Calculated properties

When thortveitite (Sc₂Si₂O₇) (C2/m) (ISPIN = 1) is calculated with r2SCAN meta-GGA, the volume is 11.5 Å³ per atom. Experimentally, Sc2Si2O7 (C2/m) has a volume of 11.47 Å³/atom (diffraction).
We ran r2SCAN meta-GGA on Ti₃TaGe₂C₂ (P3m1) and found that its volume is 13.5 Å³ per atom.
When Fe₁₃Ge₂ (P1̄) is calculated with DFT (PBEsol), the volume is 11.2 Å³ per atom.
When ThMnCo₄ (P6̄m2) is calculated with r2SCAN meta-GGA, the volume is 14.7 Å³ per atom.
When K2Sn2S5 (C2/c) is calculated with r2SCAN+rVV10, the volume is 26.1 Å³ per atom.
We ran r2SCAN meta-GGA on Ca₃MgO₄ (Cmmm) and found that its volume is 12.7 Å³ per atom.
When Na₂BaS₂ (P3̄m1) is calculated with r2SCAN+rVV10, the volume is 26.7 Å³ per atom.
When CrNi4 (I4/m) is calculated with revTPSS, the volume is 10.4 Å³ per atom.
We ran r2SCAN+rVV10 on InP₃O₉ (Cc) and found that its volume is 13.0 Å³ per atom. Experiment gives it a volume of 13.12 Å³/atom (diffraction).
We ran r2SCAN meta-GGA on RuPSe (P2₁/c) and found that its volume is 16.4 Å³ per atom.
When BaIn₂Sb₄ (Pnma) is calculated with r2SCAN+rVV10, the volume is 32.6 Å³ per atom.
We ran r2SCAN meta-GGA on Ti3Tc2Sn (P4/mmm) and found that its volume is 16.1 Å³ per atom.
We ran r2SCAN meta-GGA on CaMgAsF (P4/nmm) and found that its volume is 18.8 Å³ per atom.
We ran r2SCAN meta-GGA on LiCaFeN₂ (C2/m) and found that its volume is 13.7 Å³ per atom.
We ran r2SCAN+U+rVV10 on farringtonite-type Co₃(PO₄)₂ (P2₁/c) and found that its volume is 12.1 Å³ per atom. In the lab, Co3(PO4)2 (P21/c) shows a volume of 11.17 Å³/atom (diffraction).
We ran r2SCAN meta-GGA on TaGe (P2₁3) and found that its volume is 16.7 Å³ per atom.
We ran r2SCAN meta-GGA on K₂Ni₃F₈ (C2/m) and found that its volume is 14.7 Å³ per atom.
When orthorhombic Ca₃AsN is calculated with r2SCAN meta-GGA, the volume is 21.3 Å³ per atom. Measurements on it find a volume of 21.54 Å³/atom (diffraction).
When Ca4Fe9O17 (C2) is calculated with r2SCAN meta-GGA, the volume is 11.6 Å³ per atom.
When spinel MgSc₂Se₄ is calculated with r2SCAN meta-GGA, the volume is 24.9 Å³ per atom.
When Na₂Sn₂Se₃ (I2₁3) is calculated with r2SCAN+rVV10, the volume is 26.4 Å³ per atom.
We ran r2SCAN meta-GGA on ScNiSn (Pnma) and found that its volume is 18.0 Å³ per atom. As measured, it has a volume of 18.03 Å³/atom (diffraction).
We ran OFR2 on ZrAl₂Ge (I4/mmm) and found that its volume is 17.1 Å³ per atom.
We ran r2SCAN+U on LiMnFeO₄ (Imma) and found that its volume is 10.1 Å³ per atom.